{"formula": "Al₂WO₆", "sg": "#162", "xc": "r²SCAN+rVV10", "volume [Å³/atom]": 9.2}
{"formula": "LaCoSi₃", "sg": "#107", "xc": "DFT-r2SCAN", "volume [Å³/atom]": 16.7}
{"formula": "tantalum oxyphosphate", "sg": "#63", "xc": "DFT-r2SCAN", "volume [Å³/atom]": 14.8, "measured": "TaO(PO4) (P21/c): volume 14.08 Å³/atom (diffraction)"}
{"formula": "α-zinc thioaluminate", "xc": "r²SCAN+rVV10", "volume [Å³/atom]": 17.8, "measured": "volume 17.88 Å³/atom (diffraction)"}
{"formula": "ordered K₀.₅Li₀.₅O", "sg": "#67", "xc": "r²SCAN+rVV10", "volume [Å³/atom]": 12.2}
{"formula": "ScAg2Al", "sg": "Fm-3m", "xc": "r²SCAN+rVV10", "volume [Å³/atom]": 17.4, "measured": "volume 17.68 Å³/atom (diffraction)"}
{"formula": "Cs₂BaMg₂(CO₃)₄", "sg": "#164", "xc": "HSE06+D3", "volume [Å³/atom]": 13.7}
{"formula": "Ir₃Zn", "sg": "#139", "xc": "DFT-r2SCAN", "volume [Å³/atom]": 14.0}
{"formula": "Er₂CuP₂", "sg": "#194", "xc": "DFT-r2SCAN", "volume [Å³/atom]": 18.7}
{"formula": "potassium hexafluorotitanate", "sg": "#164", "xc": "DFT-r2SCAN", "volume [Å³/atom]": 14.4, "measured": "volume 14.63 Å³/atom (diffraction)"}
{"formula": "Cs₂Pa₆As₉", "sg": "#162", "xc": "DFT-PBE", "volume [Å³/atom]": 31.8}
{"formula": "Ca₂₅Mg₂O₂₇", "sg": "#166", "xc": "r²SCAN+rVV10", "volume [Å³/atom]": 13.3}